Ag2PbMgS4 in I-4
functional: r2SCAN meta-GGA
calculated band gap E_g: 0.31 eV

Ag2CdSiTeS3 in Cm
functional: r2SCAN+rVV10
calculated band gap E_g: 0.94 eV

pyrite-type platinum dioxide
functional: B3LYP
calculated band gap E_g: 1.50 eV
observed: PtO2 (P-3m1): band gap 1.8 eV (nanostructure, quoted from Jin et al.)

NaGe30MoTe8Se24 in R3m
functional: HSE06 hybrid DFT
calculated band gap E_g: 0.29 eV

BaTiO3 (barium titanate) in C222_1
functional: HSE06 hybrid DFT
calculated band gap E_g: 3.66 eV
observed: BaTiO3 (tetragonal, P4mm): band gap 3.2 eV (approximate)

ordered InSb0.25As0.25P0.5 in I-42m
functional: DD-r2SCANH with spin-orbit coupling
calculated band gap E_g: 0.61 eV

CuAl3O6 in R3
functional: HSE06 hybrid DFT
calculated band gap E_g: 2.58 eV

Ba2HgSe2 in P4/nmm, start: r²SCAN
functional: GW (G0W0 from r2SCAN)
calculated band gap E_g: 1.38 eV

La3GdW6O23S in P1
functional: HSE06 hybrid DFT
calculated band gap E_g: 3.78 eV

(NH4)7Cu(NH3)(IO4)8 in P1
functional: HSE06+D3
calculated band gap E_g: 1.73 eV

Ga7RhO11F2 in C2/m
functional: r2SCAN+rVV10
calculated band gap E_g: 1.71 eV

MgPdTeO6 in Pnc2
functional: DD-RSH-CAM with spin-orbit coupling
calculated band gap E_g: 2.90 eV

MgZn(NH2)2F2 in P21
functional: DD-r2SCANH with spin-orbit coupling
calculated band gap E_g: 7.63 eV

In8Ga24BiP31 in Cm
functional: r2SCANh
calculated band gap E_g: 1.89 eV

pyrochlore yttrium dititanate in Fd-3m
functional: HSE06 hybrid DFT
calculated band gap E_g: 4.49 eV

InAl2As3 in Pmn21
functional: HSE06 hybrid DFT
calculated band gap E_g: 1.14 eV

Ir2Mo3O12 in P2_13
functional: r2SCAN+U
calculated band gap E_g: 1.67 eV

Pb8Ti15MoO40 in Cm
functional: r2SCANh
calculated band gap E_g: 1.33 eV

GdCuHg10Se4S8 in P1
functional: r2SCAN+rVV10
calculated band gap E_g: 0.00 eV

Os3Ge4As3 in Im-3m
functional: r2SCAN meta-GGA
calculated band gap E_g: 0.43 eV

Ag2CdSnSe2S2 in P2_1
functional: HSE06 hybrid DFT
calculated band gap E_g: 1.16 eV

LiNbO2F2 in P2_1/c
functional: HSE06 hybrid DFT
calculated band gap E_g: 5.12 eV

NbOF3 in Imm2
functional: HSE06 hybrid DFT
calculated band gap E_g: 5.25 eV

Sr3Rh2 in P4/mbm
functional: r2SCAN meta-GGA
calculated band gap E_g: 0.00 eV

GeTa2V7S18 in P-3m1
functional: HSE06 hybrid DFT
calculated band gap E_g: 0.00 eV

Pb26HgSe27 in Fm-3m, no spin
functional: HSEsol
calculated band gap E_g: 0.56 eV

Tl2ZnGeTe4 in I-42m
functional: HSE06 hybrid DFT
calculated band gap E_g: 0.70 eV

Mg2GaSbN4 in P2/c
functional: r2SCAN+rVV10
calculated band gap E_g: 2.55 eV

pyrite-type MgSe2 in Pa-3
functional: HSE06 hybrid DFT
calculated band gap E_g: 2.64 eV

Rb2BeSiTe2Se2 in Fdd2
functional: r2SCAN+rVV10
calculated band gap E_g: 1.98 eV

half-Heusler TaFeSb
functional: HSE06 hybrid DFT
calculated band gap E_g: 1.59 eV
observed: band gap 0.53 eV (room-temperature FTIR reflectance)

Sc2SiO5 (scandium oxyorthosilicate) in P-1
functional: HSE06 hybrid DFT
calculated band gap E_g: 5.92 eV